## HgZnCd4Be2Se8 (space group Cm)
PW91 results
atomic volume: 26 Å^3/atom

## Al2YLaO6 (space group R32)
LDA results
atomic volume: 10 Å^3/atom

## IrMo (space group P-6m2)
PET-OMAD-S (machine-learned potential) results
atomic volume: 15 Å^3/atom
expt.: IrMo (Pmma): volume = 14.64 Å³/atom (diffraction)

## Si2GeSn (space group P3m1)
PBEsol results
atomic volume: 24 Å^3/atom

## Al2PAs (space group R3m)
PBEsol results
atomic volume: 22 Å^3/atom

## fcc La (space group Fm-3m)
PBEsol results
atomic volume: 34 Å^3/atom
expt.: volume = 37.30 Å³/atom (diffraction)

## zinc-blende BeSe
PBEsol results
atomic volume: 17 Å^3/atom

## In3GaN4 (space group Pm)
LDA results
atomic volume: 14 Å^3/atom

## NbTaK2O6 (space group P4/mmm)
MACE-MPA-0 (machine-learned potential) results
atomic volume: 13 Å^3/atom

## BaCu2O2 (space group I41/amd)
rigid-ion Morse (force field) results
remark: doubtful: it relaxed to a cell whose proportions differ from the given one's by over 8%
atomic volume: 16 Å^3/atom
expt.: volume = 16.48 Å³/atom (diffraction)

## TaSi (space group P63/mmc)
LDA results
atomic volume: 20 Å^3/atom

## SiC (space group P21)
SevenNet-l3i5 (machine-learned potential) results
atomic volume: 11 Å^3/atom
expt.: SiC (27-layer polytype, R3m): volume = 10.34 Å³/atom (diffraction)

## Cd4TeSSe2 (space group Pm)
PBEsol results
atomic volume: 29 Å^3/atom

## AlGaNP (space group P3m1)
PET-OMAD-S+D3(BJ) (machine-learned potential) results
atomic volume: 15 Å^3/atom

## Ta6Ti (space group R-3)
EAM (force field) results
atomic volume: 18 Å^3/atom

## Sn6V4Nb2Y (space group C222)
PET-OMAD-S (machine-learned potential) results
atomic volume: 19 Å^3/atom

## TiGe2O6 (space group C2)
MACE-MPA-0 (machine-learned potential) results
atomic volume: 16 Å^3/atom

## Bi2ZnAlCu12 (space group P-6m2)
r2SCAN results
atomic volume: 14 Å^3/atom

## Zn2MgCdO4 (space group Pm)
r2SCAN results
atomic volume: 13 Å^3/atom

## Sn3Si5 (space group P1)
PBE results
atomic volume: 26 Å^3/atom

## galena (PbS) (space group Fm-3m)
PBEsol results
atomic volume: 26 Å^3/atom
expt.: volume = 26.06 Å³/atom (250 K, diffraction)

## TiSiO4 (space group Imm2)
PET-OMAD-S+D3(BJ) (machine-learned potential) results
atomic volume: 21 Å^3/atom

## Mg2In3AlO8 (space group R-3m)
MACE-MPA-0 (machine-learned potential) results
atomic volume: 12 Å^3/atom

## Ba4ZrTiSn2O12 (space group I4/mmm)
PBEsol results
atomic volume: 14 Å^3/atom

## Au3W (space group Fm-3m)
r2SCAN results
atomic volume: 17 Å^3/atom

## CdZn2Sb2P4 (space group P-42m)
PBE results
atomic volume: 25 Å^3/atom

## β-InSe
SevenNet-0+D3(BJ) (machine-learned potential) results
atomic volume: 30 Å^3/atom

## Cd2Zn2SeTe3 (space group R3m)
Stillinger-Weber (force field) results
atomic volume: 30 Å^3/atom

## gamma-Co2SiO4
MACE-MPA-0 (machine-learned potential) results
atomic volume: 10 Å^3/atom
expt.: Co2SiO4 (Pnma): volume = 10.51 Å³/atom (2 K, diffraction)

## monoclinic TaBiBa2O6
PBEsol results
atomic volume: 16 Å^3/atom

## BiCoTi (space group F-43m)
SevenNet-l3i5 (machine-learned potential) results
atomic volume: 18 Å^3/atom

## antiferrodistortive TiSrO3
AM05 results
atomic volume: 12 Å^3/atom
expt.: volume = 11.84 Å³/atom (diffraction)